GeHfO4 [P21/c] by MACE-MPA-0 (machine-learned potential) (remark: without LO-TO splitting) => highest phonon wavenumber at q = 0 (without LO–TO splitting) 759 cm⁻¹
TaSbO5 [Amm2] by SevenNet-l3i5 (machine-learned potential) (remark: without LO-TO splitting) => highest phonon wavenumber at q = 0 (without LO–TO splitting) 857 cm⁻¹
InGa3Al2N6 [Cm] by PET-OMat-S (machine-learned potential) (remark: without LO-TO splitting) => highest phonon wavenumber at q = 0 (without LO–TO splitting) 752 cm⁻¹
ordered Sn0.5Ge0.5O2 [Cmmm], +3% biaxial strain in the (001) plane, other dimensions held by PBE+D3(BJ) (remark: without LO-TO splitting) => highest phonon wavenumber at q = 0 (without LO–TO splitting) 703 cm⁻¹
fluorite-type Al2Cu [Fm-3m], -3% biaxial strain in the (001) plane by PET-OMAD-S (machine-learned potential) (remark: without LO-TO splitting) => highest phonon wavenumber at q = 0 (without LO–TO splitting) 326 cm⁻¹
AgIn [P-6m2], +1.5% biaxial strain in the (0001) plane by PET-OMat-S (machine-learned potential) (remark: without LO-TO splitting) => highest phonon wavenumber at q = 0 (without LO–TO splitting) 138 cm⁻¹
zincblende cadmium(II) telluride [F-43m], +1.2% uniaxial strain along [001] by GGA-PBEsol (remark: without LO-TO splitting) => highest phonon wavenumber at q = 0 (without LO–TO splitting) 143 cm⁻¹ [experimental value: unstrained CdTe (F-43m): highest zone-centre phonon = 141 cm⁻¹ (Raman scattering)]
CdGeN2 [P3m1] by MACE-MPA-0 (machine-learned potential) (remark: without LO-TO splitting) => highest phonon wavenumber at q = 0 (without LO–TO splitting) 738 cm⁻¹